crystal	symmetry	system	theory	remark	result	experiment
ScGaS3	P3m1	at 1 GPa	MACE-MPA-0+D3(BJ) (machine-learned potential)	-	average volume per atom 20.5 A^3/atom	-
rock-salt HgS	Fm-3m	-	MACE-MPA-0 (machine-learned potential)	-	bulk elastic modulus 69 GPa	HgS (cinnabar, P3121): bulk modulus 19.4 GPa (diamond-anvil powder XRD)
HfWNb2Si4	Pm	-	PBE	-	average distance from the Nb site to its 7 nearest neighbors 2.668 angstrom	-
Cd4Zn2S3Se3	P-3m1	-	PBE	-	formation energy per atom -0.44 eV atom⁻¹	-
MnPTe3	C2	-	LDA	-	max. atomic spin moment m_s 2.396 Bohr magnetons	-
PbRu3O8	C2/m	-	MACE-MPA-0 (machine-learned potential)	-	bulk elastic modulus 166 GPa	-
Fe4Co3Pt	Cmmm	ε_[010] = +1%, uniaxial	MACE-MPA-0 (machine-learned potential)	-	strain energy E_s 0.360 meV atom⁻¹; applied uniaxial stress (σ > 0 for tension) 0.910 GPa	-
tetragonal hafnium(IV) oxide	-	-	SevenNet-l3i5 (machine-learned potential)	-	average volume per atom 11.3 A^3/atom	HfO2 (P21/c): volume 11.53 Å³/atom (diffraction)
LuGa2AlS6	R3	+4.5% biaxial strain parallel to (0001), zero out-of-plane strain	HSE06@PBE	-	calculated minimum direct energy gap 1.519 eV	-
willemite-II trisilicon tetranitride	-	-1.5% biaxial strain parallel to (001), zero out-of-plane strain	MACE-MPA-0 (machine-learned potential)	-	strain energy E_s 8.120 meV atom⁻¹; mean biaxial stress (tension positive) -9.135 GPa	-
Zr4CN3	R-3m	+1.5% biaxial strain in the (10-10) plane	PBE	-	N(E) within ~0.2 eV of E_F 0.297 states/eV per atom	-
LaCuOTe (lanthanum copper oxytelluride)	P4/nmm	shear strain of +4.5% between the [110] and [001] directions	PBE	-	calculated minimum direct energy gap 1.279 eV	unstrained LaCuOTe (P4/nmm): band gap 2.4 eV (powder, optical measurement)
YIn2AlN4	I4/mmm	at 2 GPa	HSE03	-	calculated minimum direct energy gap 1.476 eV	-
Sc2GaN3	I4/mmm	-	PET-OMAD-S (machine-learned potential)	-	average volume per atom 10.7 A^3/atom	-
W4S3Se5	P3m1	+1% equibiaxial strain in (0001)	GFN1-xTB (tight binding)	-	average volume per atom 18.4 A^3/atom	-
monoclinic zirconium(IV) oxide	P2_1/c	-	SevenNet-l3i5 (machine-learned potential)	-	average volume per atom 12.2 A^3/atom	volume 11.88 Å³/atom (diffraction)
GaB3As2Sb2	P3m1	ε_[0001] = +1.6%, uniaxial	PBEsol	-	unit-cell edge length a 3.666 angstrom; lattice parameter c 12.48 angstrom; D_calc 5.665 g cm⁻³; ⟨d_NN⟩ 2.189 angstrom; shortest bond length from As to its first coordination sphere 2.097 angstrom; longest As–X distance (X = first-shell neighbor) 2.357 angstrom	-
WMoTe4	Pmmn	ε_[001] = +1.5%, uniaxial	rVV10	-	calculated minimum direct energy gap 0.844 eV	-
MnFe3	R-3m	-	AM05	-	N(E) within ~0.2 eV of E_F 1.207 states/eV per atom; average Fermi velocity 2.606 10⁵ m/s; spin polarization near E_F 51.97 %; max. atomic spin moment m_s 2.054 Bohr magnetons	-
18R-zinc monosulfide	-	-	PET-OMat-S (machine-learned potential)	-	formation energy per atom -0.82 eV atom⁻¹	ZnS (zincblende, F-43m): formation enthalpy -206 kJ/mol (298.15 K)
Cs2Zn3N2O	P6/mmm	-	MACE-MPA-0 (machine-learned potential)	without LO-TO splitting	highest phonon wavenumber at q = 0 (without LO–TO splitting) 752 1/cm	-
PbSnTe2	P4/mmm	+2.4% uniaxial strain along [001]	PBEsol	-	average volume per atom 33.1 A^3/atom	-
Mg2Co3Cu3C2	P-4m2	at 2.5 GPa	PET-OMat-S (machine-learned potential)	-	average volume per atom 11.3 A^3/atom	-
Mg3Be3Zn2S8	C2/m	at 4 GPa	HSE06@PBE	-	calculated minimum direct energy gap 2.368 eV	-
MnFe2Pd4Ni5	Pmm2	-	SevenNet-l3i5 (machine-learned potential)	-	bulk elastic modulus 192 GPa	-
HgMnSSe	Cm	+3% biaxial strain in the (001) plane	PBEsol	-	average volume per atom 25.1 A^3/atom	-
fcc titanium	-	-	PBE	-	average volume per atom 17.3 A^3/atom	Ti (P63/mmc): volume 17.66 Å³/atom (diffraction)
SiO2 (silicon(IV) oxide)	C2/c	-	PBE	-	shortest bond length from O to its first coordination sphere 1.625 angstrom; longest O–X distance (X = first-shell neighbor) 1.637 angstrom	-
Ti2NiAl3	Pmm2	-	LDA	-	N(E) within ~0.4 eV of E_F 0.769 states/eV per atom	-
spinel cadmium thiochromite	-	spin-polarized, FM	rSCAN	-	max. atomic spin moment m_s 2.914 Bohr magnetons	CdCr2S4 (normal cubic spinel, Fd-3m): ordered moment 3 μB (single crystal, for Cr, 2 K, SQUID magnetometry)
Pb2ZnReO6	Fm-3m	-	PBEsol	-	total magnetic moment per atom 0.00 μB per atom	-
rocksalt hafnium(IV) carbide	Fm-3m	-	PBE+SOC	-	N(E) within ~0.2 eV of E_F 0.137 states/eV per atom; G_VRH 182.7 GPa; VRH Young's modulus 435.2 GPa; c11 501.3 GPa; c12 101.9 GPa; c44 172.1 GPa	shear modulus 195 GPa (room-temperature experiment of Brown et al. 1966), Young's modulus 414 GPa, C11 500 GPa, C12 114 GPa (B1 NaCl, 298 K), C44 180 GPa